Computed values

Al-Zn compound AlZn (space group P6̄m2, hexagonal) by PBE (remark: doubtful: the result may have an error that comes from the set-up or the analysis) -> lowest optical phonon at the zone centre (negative if imaginary) 152.2 cm⁻¹
lutetium sesquioxide (space group P6/mmm, hexagonal) by revPBE -> calculated band gap 2.18 eV [observed: Lu2O3 (Ia-3): band gap 5.5 eV]
2H-tungsten(IV) sulfide (space group P6₃/mmc, hexagonal) by LDA -> calculated band gap 0.92 eV [observed: band gap 1.35 eV (2H, bulk)]
cubic RbPbBr3 (space group Pm-3m), on the lattice of CsPbBr3 by GLLB-SC -> mean electron effective mass 0.25 electron masses
GeSi₂O₆ (space group C2, monoclinic) by MACE-MPA-0+D3(BJ) (machine-learned potential) -> volume 13.0 Å³ per atom
GaBNSb (space group P3m1, trigonal) by PET-OMat-S (machine-learned potential) (remark: doubtful: it includes the strain energy of another functional's geometry) -> formation energy 0.03 eV per atom
InAlN2 (space group P4/mmm) by PBE -> bulk modulus 192 GPa
Zr₂CN (space group P4/mmm, tetragonal), under uniaxial strain of +2.25% in the [100] direction by PBEsol -> lowest optical phonon at the zone centre (negative if imaginary) 210.6 cm⁻¹
AgIn4 (space group P-6m2) by PBEsol -> formation energy 0.02 eV per atom
SrBiO₃ (strontium bismuth oxide) (space group P2₁/c, monoclinic), +4.5% isotropic strain within the (001) plane by PBEsol -> calculated smallest direct gap 0.819 eV
MnCoW₂O₈ (manganese cobalt tungsten oxide) (space group P2, monoclinic) by CHGNet 0.3.0 (machine-learned potential) -> shear modulus (Hill average) 34.72 GPa, Young's modulus (Hill average) 93.68 GPa, Poisson's ratio (Hill average) 0.349, longitudinal speed of sound in a polycrystal 4.587 km/s, transverse speed of sound in a polycrystal 2.209 km/s, elastic Debye temperature 324.3 K
ordered InP₀.₅As₀.₅ (space group P4̄m2, tetragonal) by SevenNet-0 (machine-learned potential) -> volume 27.7 Å³ per atom
ordered Ge₀.₁₂₅Si₀.₈₇₅ (space group P4̄3m, cubic), -3.6% isotropic strain within the (001) plane by PBE -> energy relative to the unstrained cell 29.25 meV/atom, mean in-plane stress, positive in tension -6.494 GPa
AlPb2NbO6 (space group Pmm2) by MACE-MPA-0 (machine-learned potential) -> formation energy -2.24 eV per atom
Al2NP (space group Ima2) by revPBE+D3(BJ) (remark: doubtful: it includes the strain energy of another functional's geometry) -> formation energy -0.68 eV per atom
In₆GaAlN₈ (indium gallium aluminum nitride) (space group Pm, monoclinic), -1.5% isotropic strain within the (001) plane by SevenNet-l3i5+D3(BJ) (machine-learned potential) -> volume 14.3 Å³ per atom
β′-AgZn (space group Pm-3m) by LDA+SOC -> density of states within about 0.2 eV of the Fermi level 0.242 states/eV per atom, mean Fermi velocity 14.08 10⁵ m/s
Hf₂TiN₃ (hafnium titanium nitride) (space group P3̄m1, trigonal) by PET-MAD-S 1.6 (machine-learned potential) -> volume 11.0 Å³ per atom
CdMgBr2I2 (space group Pmm2) by MACE-MPA-0+D3(BJ) (machine-learned potential) -> volume 35.5 Å³ per atom
NaYbSe₂ (sodium ytterbium selenide) (space group R3̄m, rhombohedral) by PBE (remark: without LO-TO splitting) -> highest zone-center phonon frequency 182 cm⁻¹ [observed: highest zone-centre phonon 172.8 cm⁻¹ (single crystal, 3.3 K, Raman)]
Lu-Sc-Nb compound Lu₂ScNb (space group Pmm2, orthorhombic) by PET-OMat-S (machine-learned potential) -> bulk modulus 64 GPa
Ge3C (space group P-4m2) by PBE -> bulk modulus 92 GPa
ordered Ge₀.₅Si₀.₅S₂ (space group P4̄m2, tetragonal) by r2SCAN+rVV10 -> formation energy -0.61 eV per atom
FeVN2 (space group R-3m) by MACE-MPA-0 (machine-learned potential) (remark: doubtful: it relaxed to a cell whose proportions differ from the given one's by over 8%) -> shear modulus (Hill average) 46.79 GPa, Young's modulus (Hill average) 132.7 GPa, elastic constant C11 329.8 GPa, elastic constant C12 263.9 GPa, elastic constant C13 231.3 GPa, elastic constant C33 315.9 GPa